DFT results

When ScAu<sub>2</sub>Sb [P4/mmm, no. 123] is calculated with PBEsol, the Debye temperature from elastic constants is 193.2 K.
When InGaN2 [Cm] is calculated with r²SCAN, the computed smallest direct gap is 0.814 eV. In the lab, In0.5Ga0.5N (alloy, wurtzite, P63mc) shows a band gap of 1.75 eV (film, 295 K, optical absorption).